First-principles data

Crystal  Symmetry  System  Functional  Remark  E_form [eV/atom]  lab value
ThAs₂  P4/nmm, No. 129  -  r2SCAN+SOC  -  -1.22  -
MnNbO₄  I4̄m2, No. 119  -  TPSS  doubtful: it includes the strain energy of another functional's geometry  -2.11  -
half-Heusler ScAuSn  F4̄3m, No. 216  -  MACE-MPA-0 (machine-learned potential)  -  -0.75  -
rutile SnO2  P42/mnm  -  rev-vdW-DF2  -  -1.89  formation enthalpy = -577.63 kJ/mol (tetragonal, 298 K)
SrSbNO₂  I4/mcm, No. 140  -  DFT (LDA)  -  -1.74  -
KInF₄  I4̄m2, No. 119  -  PET-MAD-S 1.6+D3(BJ) (machine-learned potential)  -  -2.80  -
Hf3Ge3N8  R-3m  -  DFT-PBE  -  -0.60  -
Sr₂HfNbO₆  P4/mmm, No. 123  -  DFT-PBE  -  -3.04  -
ordered Ba₀.₅Sr₀.₅ZrO₃  I4̄2m, No. 121  -  DFT-r2SCAN  doubtful: it includes the strain energy of another functional's geometry  -3.62  -
NaHgAsS₃  Cc, No. 9  -  PET-MAD-S 1.6 (machine-learned potential)  -  -0.55  -
BiNbSi2  P63mc  -  r2SCAN+D3(BJ)-ATM  -  0.69  -
NaLaHfSnO₆  F4̄3m, No. 216  -  SevenNet-0 (machine-learned potential)  -  -2.65  -
cubic Laves phase HfCo₂  -  spins ferromagnetic  DFT-r2SCAN  doubtful: it includes the strain energy of another functional's geometry  -0.31  HfCo2 (Fd-3m): formation enthalpy = -118.2 kJ/mol, or -0.4084 eV/atom (298 K, direct synthesis calorimetry)
Ga2PSb  F-43m  -  PET-MAD-S 1.6 (machine-learned potential)  -  -0.29  -
EuIr₄C₄  P4₂/nmc, No. 137  -  PBE+U  -  0.73  -
Heusler MnPd2Sb  Fm-3m  -  MACE-MPA-0 (machine-learned potential)  -  -0.35  -
Ag₃Au₃Sn₂  R3̄m, No. 166  -  PET-OMat-S (machine-learned potential)  -  -0.05  -
half-Heusler TbNiSb  F4̄3m, No. 216  -  MACE-MPA-0 (machine-learned potential)  -  -0.91  -
PtPdS4  P21/c  -  PET-OMAD-S (machine-learned potential)  doubtful: it includes the strain energy of another functional's geometry  -0.34  -
SnSrZr₂O₆  Cmmm, No. 65  -  MS2  doubtful: it includes the strain energy of another functional's geometry  -3.00  -
HfVO₄  Pc, No. 7  -  DFT-PBEsol  -  -2.98  -
B₃PSb₂  P3m1, No. 156  -  AM05  doubtful: it includes the strain energy of another functional's geometry  0.22  -
Zn₂Mn₃O₅  I4/mmm, No. 139  -  DFT-PBEsol  -  -1.27  -
Bi₂Te  P4/nmm, No. 129  -  DFT (LDA)  doubtful: it includes the strain energy of another functional's geometry  0.10  -
Pb₂ZrNbO₆  R3m, No. 160  -  DFT-PBEsol  doubtful: it includes the strain energy of another functional's geometry  -2.28  -
La₂Co₂I  P6̄m2, No. 187  -  DFT-PBE  -  -0.62  -
ScSb3SeTe5  Cm  -  DFT (LDA)  -  -0.35  -
HfNbO₄  Pc, No. 7  -  DFT-PBEsol  -  -3.09  -
ordered Ba₀.₅Ca₀.₅TiO₃  P4/mmm, No. 123  -  DFT (LDA)  doubtful: it includes the strain energy of another functional's geometry  -3.46  -
Ag₅FBr₄  I4/mmm, No. 139  -  DFT-PBEsol  -  -0.44  -
Ge₉C  Cm, No. 8  -  DFT-r2SCAN  doubtful: it includes the strain energy of another functional's geometry  0.21  -
RuAg₄  P1̄, No. 2  -  DFT-PBEsol  not the ground state  0.43  -